When the (010) surface of V5Mn6Si (Cmmm) (12.0 Å film) is calculated with PBEsol (remark: doubtful), the surface energy is 3.5 J/m².
We ran PBEsol+SOC on the (100) surface of BaPdAlSi2 (I-4m2) (4.3 Å film) and found that its computed band gap is 0.0 eV.
We ran r2SCAN+SOC on the (0001) facet of intermetallic Mg2PdAl (P63/mmc) (film 17.2 angstroms in thickness) and found that its density of states within about 0.2 eV of the Fermi level is 0.306 states/eV per atom.
We ran r2SCAN on Ta3NbCo4P4 (tantalum niobium cobalt phosphide) (Pm) and found that its density of states within about 0.4 eV of the Fermi level is 0.653 states/eV per atom and its energy of mixing from TaCoP and NbCoP in the Pnma structure is -1.314 meV/atom.
We ran PBEsol+D3 on stannite copper cadmium tin selenide and found that its computed widest gap near the Fermi level is 0.420 eV and its computed gap between filled and empty levels is 0.000 eV. Measurements on Cu2CdSnSe4 (I-42m) find a band gap of 0.96 eV.
When In4Al2B2Sb7As (Imm2) is calculated with PBEsol, the density of states within about 0.4 eV of the Fermi level is 0.156 states/eV per atom and the energy of mixing from In2AlBAs4 and In2AlBSb4 in the Amm2 structure is 42.29 meV/atom.
When a (001) film of yttrium oxide (about 13 Å thick, with lutetium in place of the outermost yttrium) is calculated with HSE06, the computed band gap is 4.0 eV.
We ran HSE06+D3(BJ) on a sheet of HfPtSe3Te (Cm) (2 layers thick) and found that its computed smallest direct gap is 0.638 eV.
We ran r2SCAN on the (10-11) facet of lithium hexafluorozirconate (P-31m) (film 12.6 angstroms in thickness) and found that its computed smallest direct gap is 7.044 eV.
We ran PBEsol on a (110) film of NbPt2 (about 10 Å thick) and found that its work function is 4.9 eV.
We ran HSE06 on Ni3Zn2B (nickel zinc boride) (C2/m) and found that its density of states within about 0.4 eV of the Fermi level is 0.287 states/eV per atom.
When a sheet of InSb2Te4 (R-3m) (1 layer) is calculated with HSE06+D3(BJ) (remark: doubtful), the density of states within about 0.2 eV of the Fermi level is 0.422 states/eV per atom.
We ran HSE06 on the (10-10) facet of Sc6AgTe2 (scandium silver telluride) (P-62m) (film 13.5 angstroms in thickness) (remark: doubtful: it includes the strain energy of another functional's geometry) and found that its surface energy is 0.9 J/m².
When BaLaNO (R3m) is calculated with HSE06, the volume is 20 Å³ per atom.
We ran r2SCAN on lutetium(III) telluride (R-3) and found that its formation energy is -1.6 eV per atom.
When beta-manganese pyrovanadate (C2/m) is calculated with HSE12, the net magnetic moment is 0.9 μB per atom.
When Zn_Fe (site 2 of 3) in intermetallic Hf6Fe5Ni (C2/m) (substitution level 1/10) is calculated with r2SCAN, the spin polarisation near the Fermi level is 5.93 % and the largest spin moment on one atom is 1.290 μB.
We ran HSE12 on Ca2IrAgC (P4/mmm) and found that its density of states within about 0.4 eV of the Fermi level is 0.267 states/eV per atom.
When the (110) surface of PuBi (Fm-3m) (6.7 Å film) is calculated with LDA (remark: not the ground state), the density of states within about 0.2 eV of the Fermi level is 6.039 states/eV per atom, the spin polarisation near the Fermi level is 92.41 % and the largest spin moment on one atom is 5.333 μB.
When the (101) surface of Pd4Ni (I4/mmm) (8.1 Å film) is calculated with PBEsol, the spin polarisation near the Fermi level is -47.27 %.
We ran HSE06 on Y3TiO6 (yttrium titanium oxide) (R3) (remark: doubtful) and found that its computed band gap is 2.5 eV.
When In_Zn^{0} in intermetallic Ca3Au4Zn2In2 (P-3m1) (33-atom supercell) is calculated with SG4, the density of states within about 0.4 eV of the Fermi level is 0.479 states/eV per atom.
We ran HSE06 on the (010) facet of RbSb (rubidium antimonide) (P21/c) (film 7.2 angstroms in thickness) and found that its computed band gap is 0.5 eV. As measured, bulk RbSb (phase not stated) has a band gap of 0.88 eV.
We ran PBEsol+SOC on the (0001) facet of intermetallic FeCu2Al4 (R-3m) (film 13.2 angstroms in thickness) (remark: doubtful) and found that its density of states within about 0.2 eV of the Fermi level is 0.597 states/eV per atom and its largest spin moment on one atom is 0.001 μB.
When v_Nb^{0} in intermetallic TaNbW2 (Pmmm) (32-atom cell, chemical potentials of the pure elements) is calculated with SevenNet-l3i5 (machine-learned potential), the formation energy is 2.5 eV.
We ran r2SCAN+D3(BJ) on the (110) facet of Y2V2O7 (yttrium vanadium oxide) (C2/m) (film 16.0 angstroms in thickness) and found that its net magnetic moment is 0.2 μB per atom.
When Au_Li in Li2BaMg2Si2 (lithium barium magnesium silicide) (R-3m) (substitution level 1/14) is calculated with r2SCAN+SOC, the density of states within about 0.4 eV of the Fermi level is 0.132 states/eV per atom.
When Br substituting for S in UPS (P4/nmm) (12.5% Br) is calculated with r2SCAN (remark: doubtful: the cell isn't fully relaxed), the density of states within about 0.4 eV of the Fermi level is 0.886 states/eV per atom, the spin polarisation near the Fermi level is 81.61 %, the net spin moment of the cell is 21.5 μB and the largest spin moment on one atom is 2.628 μB.
We ran LDA on the (11-20) facet of MgCuAs (magnesium copper arsenide) (P3m1) (film 8.2 angstroms in thickness) (remark: doubtful: it includes the strain energy of another functional's geometry) and found that its surface energy is 0.7 J/m².
We ran PBEsol on intermetallic AuIn (P21/m) and found that its lattice constant a is 3.599 Å, its lattice constant b is 4.300 Å, its lattice constant c is 5.609 Å, its density is 12.65 g/cm³, its mean distance to the nearest neighbour is 2.788 Å and its mean distance from In to its 6 nearest neighbours is 2.889 Å.
When the (010) facet of Y6AsSe5 (C2/m) (film 18.1 angstroms in thickness) is calculated with r2SCAN, the surface energy is 0.9 J/m².
When Sn_Al (site 4 of 4) in intermetallic WMoPtAl9 (P312) (substitution level 1/27) is calculated with BEEF-vdW, the density of states within about 0.4 eV of the Fermi level is 0.448 states/eV per atom.